Simulation summary

Compound  Space group  Case  experiment  Functional  Remark  Result
TiTaRu₂  No. 123  -  -  DFT-LDA  -  density of states within about 0.2 eV of the Fermi level 0.756 states/eV per atom; mean Fermi velocity 3.556 10⁵ m/s
PdTe2  P-3m1  +1.6% biaxial strain in the (0001) plane  unstrained PdTe2 (P-3m1): volume = 23.90 Å³/atom (113 K, diffraction)  DFT (PBE)  -  volume 25.6 Å³ per atom
trilithium antimonide  No. 225  -0.8% [110] uniaxial strain  -  GLLB-SC  -  hole mass (harmonic mean over directions) 0.321 m_e
rocksalt lead monotelluride  -  -  volume = 33.61 Å³/atom (298 K, diffraction)  TPSS  -  volume 34.9 Å³ per atom
B2AsSb  R3m  -  -  rSCAN  -  mean electron effective mass 0.30 electron masses
InBPSb  No. 156  -  -  DFT-LDA  doubtful: the gap is so narrow that the bands may be inverted  mean electron effective mass 0.27 electron masses
α-disodium molybdate  -  -  volume = 13.50 Å³/atom (298 K, diffraction)  RPBE  -  volume 14.8 Å³ per atom
TaGe  No. 194  -  -  SCAN  -  density of states within about 0.2 eV of the Fermi level 0.869 states/eV per atom; mean Fermi velocity 3.927 10⁵ m/s
Ca₂PI  No. 166  -  -  HSE06@PBE  -  computed band gap 2.43 eV
TiTa₃  No. 65  -  -  DFT (PBEsol)  -  computed band gap 0.00 eV
titanium monosulphide  No. 187  -  -  DFT-LDA  -  lowest optical phonon at the zone centre (negative if imaginary) 357.0 cm⁻¹
PbAg₂S₂  No. 164  -  -  hybrid DFT (HSE06)  doubtful: the step to a band edge, which was taken from another method's bands, may not hold here  computed band gap 1.01 eV
germanium  -  at a pressure of 3 GPa  Ge (diamond, Fd-3m) at ambient pressure: bulk modulus = 75 GPa (300 K)  DFT (PBEsol)  -  bulk modulus 82 GPa
indium monoarsenide  No. 186  in the unit cell of InSb  unstrained InAs (F-43m): band gap = 0.35 eV (298 K)  hybrid DFT (HSE06)  -  computed band gap 0.00 eV
TiHfC2  P4/mmm  -  -  DFT (PBEsol)  -  volume 11.1 Å³ per atom
zinc monoxide  -  +2.25% [0001] uniaxial strain, lateral dimensions fixed  unstrained ZnO (hexagonal, P63mc): band gap = 3.3 eV  PBE0@PBE  -  computed band gap 3.23 eV
TaGa3  Pm-3m  -  -  DFT (PBEsol)  doubtful  mean Fermi velocity 5.077 10⁵ m/s
zinc-blende CdTe  F-43m  +2% biaxial strain in the (001) plane  -  DFT-LDA  -  energy relative to the unstrained cell 3.349 meV/atom; mean in-plane stress, positive in tension 0.850 GPa
Sc₃BTl  No. 221  -  -  DFT (PBEsol)  -  bulk modulus 82 GPa
CaGe  No. 63  -  -  PET-OMAD-S (machine-learned potential)  without LO-TO splitting  highest zone-center phonon frequency 218 cm⁻¹
wurtzite AlN  P63mc  +3% biaxial strain in the (0001) plane  unstrained AlN (P63mc): electron mobility = 426 cm²/(V s); unstrained AlN (wurtzite, P63mc): hole mobility = 14 cm²/(V s) (300 K, intrinsic)  PBEsol on HSE06 bands + spin-orbit coupling  -  electron mobility at 300 K (mean over directions) 639.4 cm²/(V s); electron mobility at 300 K (in the strained plane, on average) 780.1 cm²/(V s); electron mobility at 300 K (normal to the strained plane) 358.2 cm²/(V s); hole mobility at 300 K (mean over directions) 83.63 cm²/(V s); hole mobility at 300 K (in the strained plane, on average) 46.63 cm²/(V s); hole mobility at 300 K (normal to the strained plane) 157.6 cm²/(V s)
ordered Mg₀.₅Zn₀.₅O  No. 166  +1.6% [11̄00] uniaxial strain  -  PET-OMAD-S (machine-learned potential)  without LO-TO splitting  highest zone-center phonon frequency 529 cm⁻¹
zirconium(III) nitride  No. 194  -  ZrN (rock-salt, Fm-3m): resistivity = 13.6 μΩ cm (bulk, approximate)  DFT (r2SCAN)  -  resistivity at 300 K 18.2 μΩ cm
alpha-potassium acid fluoride  No. 140  -  formation enthalpy = -219.98 kcal/mol (298 K)  DFT (r2SCAN)  -  formation energy -2.44 eV per atom